Calculated properties

compound & symmetry & case & method & remark & result & experimental value \\
\hline
planar-constrained hexagonal h-ZnO with 33.3% of the cations replaced by Mg & - & wz (0001) in-plane lattice, ε_∥ = 0%, 1 SQS, Zn32Mg16O48 & PBEsol & not checked against measurements & lattice constant a 3.245 angstrom; c-axis lattice constant 4.737 angstrom & - \\
hexagonal HfRuP & - & - & r2SCAN & - & a 6.397 angstrom; c lattice constant 3.780 angstrom & a = 6.414, c = 3.753 Å (powder X-ray diffraction) \\
perovskite SrTiO3 with 1 Zr for Ti in 4 formula units & - & (001) film at -1% biaxial strain, space group P1, pseudocubic axes a ≤ b & PBEsol & not checked against measurements; for one orientation of the dopants; its symmetry isn't settled & a 3.908 angstrom; b lattice parameter 3.908 angstrom; c lattice parameter 4.007 angstrom; V_cell/Z 61.18 Å³; mean octahedron–anion–octahedron bond angle 167.1 degrees; maximum lattice angle deviation from 90° 0.1 degrees & - \\
zinc blende ZnO doped with 8.33% Be on the cation sites & - & cell and ions relaxed to zero stress, single Zn44Be4O48 SQS cell & PBEsol & not checked against measurements & lattice constant a 4.481 angstrom & - \\
layered hexagonal (held flat) AlN with In on 16.7% of the cation sites & - & clamped to the wurtzite phase's (0001) plane at 0% biaxial strain, one quasi-random Al40In8N48 cell & r²SCAN+rVV10 & not checked against measurements & lattice constant a 3.172 angstrom; c-axis lattice constant 4.659 angstrom & - \\
Sr and Ge co-doped wurtzite GaN (25% and 25% of cation sites, respectively) & - & cell and ions relaxed to zero stress, single Ga24Sr12Ge12N48 SQS cell & LDA & not checked against measurements & lattice constant a 3.356 angstrom; c-axis lattice constant 5.306 angstrom & - \\
wurtzite AlN with Ga on 8.33% of the cation sites and Gd on 8.33% of the cation sites & - & stress-free, one quasi-random Al40Ga4Gd4N48 cell & r2SCAN & not checked against measurements & lattice constant a 3.175 angstrom; c-axis lattice constant 5.074 angstrom & - \\
Rh2MoO6 & No. 136 & - & r2SCAN & - & a 4.606 angstrom; c lattice constant 9.082 angstrom & a = 4.606, c = 9.063 Å (diffraction) \\
polar orthorhombic (Pca21) ZrO2 with Y on 6.25% of the cation sites, Gd on 6.25% of the cation sites and compensating vacancies on 3.12% of the O sites & - & stress-free, one quasi-random Zr28Y2Gd2O62 cell & PBEsol & not checked against measurements; a more distorted form of the stress-free polar phase is lower & lattice constant a 5.273 angstrom; unit-cell parameter b 5.094 angstrom; c-axis lattice constant 5.146 angstrom & - \\
planar-constrained hexagonal h-AlN with 4.17% of the cations replaced by B & - & wz (0001) in-plane lattice, ε_∥ = -3%, 1 SQS, Al46B2N48 & r2SCAN & not checked against measurements & lattice constant a 2.993 angstrom; c-axis lattice constant 4.895 angstrom & - \\
polar orthorhombic (Pca21) ZrO2 with N on 3.12% of the anion sites and H on 3.12% of the anion sites & - & relaxed lattice, Zr32O60N2H2 simulation cell & HSE06 & not checked against measurements & lattice constant a 5.261 angstrom; unit-cell parameter b 5.058 angstrom; c-axis lattice constant 5.096 angstrom & - \\
polar Pca2₁ HfO2 containing Al on 12.5% of cation sites together with compensating O-site vacancies on 3.12% of O sites & - & (001) film, -2% epitaxial strain, one Hf28Al4O62 SQS supercell & r2SCAN & not checked against measurements; a more distorted form of the stress-free polar phase is lower & lattice constant a 5.172 angstrom; unit-cell parameter b 4.883 angstrom; c-axis lattice constant 5.097 angstrom & - \\